Computed values

crystal, symmetry, system, functional, result, experimental value
2H-WS2, P63/mmc, "Al substituting for W, 25% Al", r2SCAN+D3(BJ), lattice constant a 3.191 Å; unit cell dimension c 12.25 Å; mean dopant–neighbour distance over the 6 closest atoms 2.359 Å; relative change in mean atomic volume 0.220 %, -
Ti2TaMoCo8, Pmm2, -, GGA-PBEsol, lattice constant a 4.645 Å; b lattice parameter 4.649 Å; unit cell dimension c 6.576 Å, -
Y4RhAl, F-43m, "Au substituting for Rh, 1 in 4", r²SCAN, lattice constant a 13.58 Å; mean dopant–neighbour distance over the 6 closest atoms 2.914 Å; relative change in mean atomic volume 1.336 %, -
Hf3TiO8, P-43m, "P substituting for O (3-fold site), 1 in 16", r²SCAN, lattice constant a 5.197 Å; mean dopant–neighbour distance over the 3 closest atoms 2.472 Å; relative change in mean atomic volume 9.895 %, -
magnesium indium selenide, I-42m, -, HSE, lattice constant a 5.820 Å; unit cell dimension c 11.94 Å; crystallographic density D_x 4.678 g/cc; avg. NN distance r_NN 2.593 Å; closest atom–atom distance 2.588 Å, -
Pd5Sn7, I4mm, "substitutional arsenic impurity at the tin site (site 2 of 3), 1-in-21 replacement", r²SCAN, lattice constant a 8.716 Å; unit cell dimension c 6.623 Å; mean dopant–neighbour distance over the 10 closest atoms 3.005 Å; relative change in mean atomic volume -0.626 %, -
MgBe2Te3, Cc, "substitutional gallium impurity at the beryllium site (site 1 of 2), 1-in-12 replacement", r²SCAN, lattice constant a 7.272 Å; b lattice parameter 12.72 Å; unit cell dimension c 7.319 Å; mean dopant–neighbour distance over the 4 closest atoms 2.769 Å; relative change in mean atomic volume 2.301 %, -
TaSn4Se10, P-3m1, "substitutional niobium impurity at the tin site (site 2 of 2), 1-in-12 replacement", r2SCAN+D3(BJ), lattice constant a 3.760 Å; unit cell dimension c 31.08 Å; mean dopant–neighbour distance over the 6 closest atoms 2.601 Å; relative change in mean atomic volume -0.301 %, -
strontium metatantalate, Pnma, -, r²SCAN, lattice constant a 11.04 Å; b lattice parameter 7.638 Å; unit cell dimension c 5.625 Å, "a = 11.013, b = 7.632, c = 5.621 Å (diffraction, on the paper's own axes)"
Gd2OS2, P21/c, -, GGA-PBEsol, lattice constant a 8.239 Å; b lattice parameter 6.933 Å; unit cell dimension c 6.845 Å; crystallographic density D_x 6.794 g/cc; avg. NN distance r_NN 2.463 Å; conventional unit-cell parameter β 99.33 °, "a = 8.336, b = 6.987, c = 6.923 Å (single crystal, 293 K, single-crystal X-ray diffraction, on the paper's own axes)"
AuCu5Ga2, I4/mmm, -, r²SCAN, lattice constant a 5.305 Å; unit cell dimension c 7.429 Å, -
W7Mo, R-3m, -, r²SCAN, lattice constant a 8.957 Å; unit cell dimension c 10.97 Å, -